GFN1-xTB (tight binding) gives hcp Pd (P63/mmc) (started as hcp) a mean atomic volume of 15.9 Å³ per atom. Measurements on Pd (Fm-3m) find a volume of 14.75 Å³/atom (diffraction).

optB88-vdW predicts that tetragonal vanadyl molybdate (I4mm, no. 107) (at 5 GPa) has a mean atomic volume of 16.0 Å³ per atom. In the lab, VMoO5 (P4/n) at ambient pressure shows a volume of 13.30 Å³/atom (diffraction).

DFT-PBE gives orthorhombic Ni₂InSb (Pmma, no. 51) (-1% uniaxial strain along [001]) a mean atomic volume of 17.6 Å³ per atom.

DFT (LDA) gives hexagonal Au₂V₃S₆Te (P-62m, no. 189) a mean atomic volume of 16.4 Å³ per atom.

PET-OMAD-S (machine-learned potential) predicts that lonsdaleite germanium has a mean atomic volume of 22.8 Å³ per atom. In the lab, Ge (Fd-3m) shows a volume of 22.64 Å³/atom (298 K, diffraction).

DFT-PBEsol gives rhombohedral Ga₄Cl₇ (R-3m, no. 166) a mean atomic volume of 25.8 Å³ per atom.

DFT-PBEsol gives calcite (calcium carbonate) a mean atomic volume of 12.2 Å³ per atom. Measurements on CaCO3 (R-3c) find a volume of 12.27 Å³/atom (diffraction).

DFT (LDA) gives trigonal In₂PAs (P3m1, no. 156) a mean atomic volume of 26.2 Å³ per atom.

PET-OMAD-S (machine-learned potential) predicts that orthorhombic Sn₂Cd₂Se₃Te (Pmmm, no. 47) (+1.5% biaxial strain in the (001) plane) has a mean atomic volume of 25.8 Å³ per atom.

DFT-PBE gives Mg3Mn20P6 (Fm-3m) a mean atomic volume of 12.2 Å³ per atom.

WC gives hexagonal LaGa₂ (P6/mmm, no. 191) a mean atomic volume of 23.2 Å³ per atom. Experimentally, it has a volume of 23.71 Å³/atom (diffraction).

DFT-PBE gives orthorhombic PtPdAuIn (Pmm2, no. 25) (-1% biaxial strain in the (001) plane) a mean atomic volume of 17.1 Å³ per atom.

DFT-PBEsol predicts that orthorhombic Ti₄VCN₄ (Immm, no. 71) (-0.8% biaxial strain in the (001) plane) has a mean atomic volume of 9.1 Å³ per atom.

rev-vdW-DF2 gives BiAlO3 (P4mm) (at 2 GPa) a mean atomic volume of 11.6 Å³ per atom.

DFT-PBEsol predicts that orthorhombic Ag₉InSnBi (Amm2, no. 38) (+0.75% uniaxial strain along [100]) has a mean atomic volume of 18.6 Å³ per atom.

WC gives rhombohedral HfZrCSe (R3m, no. 160) (-1.2% biaxial strain in the (0001) plane) a mean atomic volume of 15.9 Å³ per atom.

DFT (LDA) predicts that ZrCu (Pm-3m) (-1.5% biaxial strain in the (001) plane) has a mean atomic volume of 16.3 Å³ per atom.

DFT-PBE predicts that hexagonal manganese antimonide has a mean atomic volume of 20.1 Å³ per atom. Experimentally, it has a volume of 21.26 Å³/atom (diffraction).

DFT-r2SCAN gives GeSb2S2Te2 (Cm) a mean atomic volume of 30.7 Å³ per atom.

DFT-PBE predicts that rhombohedral iron palladium (R-3m, no. 166) has a mean atomic volume of 14.0 Å³ per atom.

PET-OMAD-S (machine-learned potential) predicts that orthorhombic bismuth vanadate (Cmmm, no. 65) has a mean atomic volume of 12.7 Å³ per atom. When BiVO4 (Pbcn) is measured, the volume is 13.44 Å³/atom (diffraction).

DFT-PBE gives tetragonal BaCaTi₂O₆ (P4/mmm, no. 123) (-2% uniaxial strain along [001]) a mean atomic volume of 12.2 Å³ per atom.

DFT-r2SCAN predicts that orthorhombic Co₄HfZrSi₄ (Cmmm, no. 65) (+3% biaxial strain in the (001) plane) has a mean atomic volume of 13.7 Å³ per atom.

DFT-r2SCAN gives hexagonal LiCaGa (P-6m2, no. 187) (-2.4% biaxial strain in the (0001) plane) a mean atomic volume of 22.6 Å³ per atom.